DFT results

We ran PBEsol on Mn2CoSb (F-43m) and found that its volume is 12.8 Å3/atom. We ran vdW-DF-cx on ordered Hg0.5Zn0.5Te (R-3m) and found that its volume is 25.6 Å3/atom. We ran rev-vdW-DF2 on Mg1 Pb1 Se2 (Cm) and found that its volume is 26.9 Å3/atom. We ran PBEsol on Cr1 F6 K3 (Fm-3m) and found that its volume is 16.5 Å3/atom. When Al2 O6 Sn1 Sr1 (R32) is calculated with rigid-ion Morse (force field), the volume is 10.5 Å3/atom. As measured, unstrained PbTiO3 (P4mm) has a volume of 12.62 Å³/atom (298 K, diffraction). We ran PET-OMat-S (machine-learned potential) on tetragonal PbTiO3 ((100) plane strained biaxially by +1.2%) and found that its volume is 14.3 Å3/atom. When In4Se3S (Pm) is calculated with SevenNet-l3i5+D3(BJ) (machine-learned potential), the volume is 29.0 Å3/atom. We ran LDA on ordered GeS0.5Se0.5 (Amm2) and found that its volume is 20.2 Å3/atom. When Rh2CuSn (Fm-3m) is measured, the volume is 14.51 Å³/atom (diffraction). We ran rev-vdW-DF2 on L21 Rh2CuSn and found that its volume is 15.2 Å3/atom. We ran PBE on Li2PbSi (P63/mmc) (at 1 GPa) and found that its volume is 21.8 Å3/atom. As measured, unstrained NiSi2 (Fm-3m) has a volume of 13.17 Å³/atom (diffraction). We ran MACE-MPA-0 (machine-learned potential) on CaF2-type NiSi2 ((001) plane strained biaxially by +1.5%) and found that its volume is 13.6 Å3/atom. When Ge2 Hf1 O8 Si1 (C2/m) is calculated with SevenNet-0+D3(BJ) (machine-learned potential), the volume is 9.8 Å3/atom. We ran SevenNet-0 (machine-learned potential) on Li1 N1 O3 (R-3c) and found that its volume is 10.1 Å3/atom. We ran r²SCAN on O9 Sr3 Ti2 Zr1 (Cmmm) ((001) plane strained biaxially by -1.5%) and found that its volume is 12.5 Å3/atom. We ran AM05 on Hf1 O4 Sn1 (Cmmm) and found that its volume is 12.4 Å3/atom. We ran PBE on ordered Mg0.5Zn0.5O (Cm) and found that its volume is 12.3 Å3/atom. We ran SCAN on SiGe (P-6m2) (at 1 GPa) and found that its volume is 21.1 Å3/atom. As measured, Ca1 Pb3 (Pm-3m) has a volume of 29.25 Å³/atom (diffraction). When Ca1 Pb3 (Pm-3m) is calculated with r²SCAN, the volume is 29.7 Å3/atom. We ran PBEsol on Hf2GeNbO8 (Amm2) and found that its volume is 10.8 Å3/atom. We ran CHGNet 0.3.0 (machine-learned potential) on ordered Ga0.5Al0.5N (P3m1) ((0001) plane strained biaxially by -1%) and found that its volume is 11.0 Å3/atom. When Au1 Li2 Pd1 (Fm-3m) is calculated with rVV10, the volume is 14.3 Å3/atom. We ran PBE on ordered Sr0.5Ca0.5SnO3 (P4/mmm) and found that its volume is 13.6 Å3/atom. When Li2TaNbS6 (R-3) (-0.5% uniaxial strain along [0001]) is calculated with PBEsol, the volume is 18.4 Å3/atom. Measurements on RbI (Fm-3m) find a volume of 49.21 Å³/atom (diffraction). When NaCl-type RbI is calculated with LDA, the volume is 44.8 Å3/atom.